[revPBE0] Au2GeO4Sr (No. 23), -1% uniaxial strain along [010]: calculated VBM–CBM gap = 2.10 eV
[GW (G0W0 from PBE)] ordered Sn0.125Si0.875 (No. 115): calculated VBM–CBM gap = 0.77 eV
[r²SCAN] MgCd3SeTe3 (P3m1), -2.4% biaxial strain in the (0001) plane: calculated VBM–CBM gap = 0.97 eV
[HSE06] Ba2GdSbO6 (Fm-3m): calculated VBM–CBM gap = 5.63 eV [experiment: band gap = 4.46 eV (UV-Vis reflectance)]